Computed values

At the DFT-PBEsol level, ordered Sc0.5Al0.5N [P4/mmm, tetragonal] (ε_[110] = -0.5%, uniaxial) shows an average lateral strain of 0.120 %. At the DFT-PBEsol level, VMoSi [F-43m] shows a ρ_calc of 5.890 g cm⁻³, a mean distance to the closest neighbouring atom of 2.521 Å, a unit cell dimension a of 5.822 Å and a ⟨d⟩ from the Mo site to its 8 NNs of 2.521 Å. According to DFT-PBEsol, cubic diamond (carbon) (ε_[001] = +0.8%, uniaxial) has a ρ_calc of 3.541 g cm⁻³, a mean distance to the closest neighbouring atom of 1.541 Å, a smallest first-neighbour distance of carbon of 1.541 Å, a longest C bond length in the first coordination shell of 1.541 Å and an average lateral strain of -0.090 %. In the lab, unstrained C (diamond, Fd-3m) shows a density of 3.52 g/cm³ (CVD). According to GLLB-SC, B3 zinc monoxide (at p = 10 GPa) has an average electron effective mass of 0.24 m0. Experimentally, ZnO (phase not stated) at ambient pressure has an electron mass of 0.27 m_e (4 K). According to DFT-PBE, O3-NaRhO2 has a mean atomic volume of 11.1 Å^3/atom. Experiment gives it a volume of 10.75 Å³/atom (diffraction). According to DFT-PBEsol, delafossite copper(I) gallium oxide [R-3m, rhombohedral] (biaxially strained by +2% in the (0001) plane) has a mean atomic volume of 11.3 Å^3/atom. When unstrained CuGaO2 (R-3m) is measured, the volume is 11.32 Å³/atom (diffraction). At the DFT-PBEsol level, InGaN2 [P3m1] shows a mean atomic volume of 13.4 Å^3/atom. According to DFT-PBEsol, intermetallic TiRuIrAl [F-43m, cubic] has a unit cell dimension a of 6.037 Å, a ρ_calc of 11.12 g cm⁻³ and a mean distance to the closest neighbouring atom of 2.614 Å. According to DFT-PBEsol, antifluorite dilithium telluride has a unit cell dimension a of 6.448 Å, a ρ_calc of 3.506 g cm⁻³ and a mean distance to the closest neighbouring atom of 2.792 Å. In the lab, Li2Te (Fm-3m) shows a = 6.5 Å (fluorite, X-ray diffraction) and a density of 3.39 g/cm³ (fluorite, X-ray). According to PET-OMAD-S (machine-learned potential), Ti2CN [P4/mmm, tetragonal] has a mean atomic volume of 9.5 Å^3/atom. According to RPBE, SrPb [P4/mmm] has a computed electronic band gap of 0.00 eV. At the DFT-PBEsol level, Hf2CO [R-3m, rhombohedral] shows a mean atomic volume of 12.0 Å^3/atom.